- monoclinic lithium zirconate in C2/c: r2SCAN+D4 unit-cell parameter a 5.345 angstrom, unit cell dimension b 9.021 angstrom, unit-cell parameter c 5.380 angstrom, beta 111.82 deg; vs expt.: a = 5.422, b = 9.022, c = 5.419 Å (neutron powder diffraction, on the paper's own axes)
- Pd2TiIn in Fm-3m: GGA-PBE atomic volume 16.8 Å3/atom
- 1T-zirconium disulfide: LDA unit-cell parameter a 3.595 angstrom, unit-cell parameter c 5.653 angstrom; vs expt.: a = 3.663, c = 5.821 Å (trigonal layered 1T, literature experiment)
- hexaindium heptasulfide in P2₁/m: LDA formation energy per atom -0.57 eV/atom
- InSmBa₂Se₅ in Cmc2₁: MS2 formation energy per atom -1.74 eV/atom
- SnTiRh₂ in I4/mmm: OFR2 unit-cell parameter a 4.097 angstrom, unit-cell parameter c 7.305 angstrom
- cubic BaZrO3 in Pm-3m: rVV10 theoretical energy gap 3.17 eV; vs expt.: band gap = 4.97 eV (powder, 295 K, diffuse reflectance)
- Na2MnGe2Se6 in I4/mcm: vdW-DF3-opt2 spin moment of manganese 4.07 μB
- thallium selenoiodide in P4/mnc: vdW-DF-cx atomic volume 35.9 Å3/atom; vs expt.: volume = 37.04 Å³/atom (diffraction)
- ytterbium titanate in Fd-3m: r²SCAN K0 210 GPa; vs expt.: bulk modulus = 219 GPa (high-pressure X-ray diffraction)
- BST50 in Fm-3m: HSE unit-cell parameter a 7.876 angstrom
- AlB2-type CrB2 in P6/mmm: revPBE+D3 (remark: in its own antiferromagnetic order) net magnetic moment μ 0.00 μB per atom
- B2 RhY in Pm-3m: PBE+D3 atomic volume 19.5 Å3/atom; vs expt.: volume = 19.77 Å³/atom (diffraction)
- hexagonal lanthanum oxide: vdW-DF-cx C33 131 GPa, C44 67.0 GPa, C66 41.7 GPa
- MgIn2S4 in Imma: optB86b-vdW K0 70 GPa
- chalcopyrite silver gallium telluride: HSEsol formation energy per atom -0.37 eV/atom; vs expt.: formation enthalpy = -140.2 kJ/mol